Simulation summary

Mn2PdGe (P4/mmm) / r2SCAN / computed band gap E<sub>g</sub>: 0.00 eV
NaBiV<sub>2</sub>O<sub>6</sub> (P4mm) / r2SCAN+rVV10 / volumetric mass density: 5.73 g/cm3 / energy relative to the most stable decomposition products: 44 meV per atom / cohesive energy of the solid: 5.35 eV per atom
K8Sb (I4/mmm) / r2SCAN / volume: 57.8 Å^3/atom
WMoF<sub>6</sub> (P2/c) / r2SCAN+U / volumetric mass density: 5.75 g/cm3 / energy relative to the most stable decomposition products: -17 meV per atom
SiClF<sub>3</sub> (chlorotrifluorosilane) (P2<sub>1</sub>) / vdW-DF2 / magnetic moment: 0.00 μB per atom
VCoP2 (P-3m1), no spin / r2SCAN / bulk modulus: 193 GPa
ZnMn<sub>3</sub>O<sub>4</sub> (P6<sub>3</sub>mc) / r2SCAN+U / volumetric mass density: 4.71 g/cm3 / energy relative to the most stable decomposition products: 13 meV per atom
Tm2S3 (Pnma) / HSE06 / formation energy from the elements: -2.27 eV per atom
V3Os2Be2 (Cmm2) / r2SCAN / formation energy from the elements: -0.24 eV per atom
Li<sub>10</sub>Pd<sub>2</sub>O<sub>7</sub> (I-4m2) / r2SCAN / magnetic moment: 0.00 μB per atom
Zr2NS (P-3m1) / r2SCAN+rVV10 / volumetric mass density: 6.40 g/cm3 / cohesive energy of the solid: 6.72 eV per atom / D(E<sub>F</sub>): 0.664 per eV per atom
half-Heusler TiPtGe / PBEsol, at 300 K with vibrations / mean atomic volume at T = 300 K from the PBEsol functional with lattice vibrations: 17.42 Å^3/atom
Ce<sub>3</sub>Cu<sub>3</sub>Ge<sub>2</sub>Si (P-62m) / r2SCAN / volumetric mass density: 6.95 g/cm3 / energy relative to the most stable decomposition products: 22 meV per atom / cohesive energy of the solid: 4.66 eV per atom / D(E<sub>F</sub>): 0.64 per eV per atom
Ca<sub>2</sub>C<sub>6</sub>S (R-3m) / r2SCAN+rVV10 / volumetric mass density: 2.47 g/cm3 / cohesive energy of the solid: 6.53 eV per atom / D(E<sub>F</sub>): 0.15 per eV per atom
BaHo<sub>2</sub>PdO<sub>5</sub> (P4/mbm) / r2SCANh / volume: 13.6 Å^3/atom [observed: volume 13.84 Å³/atom (diffraction)]
Li2Be5H12 (C2) / PBE / magnetic moment: 0.00 μB per atom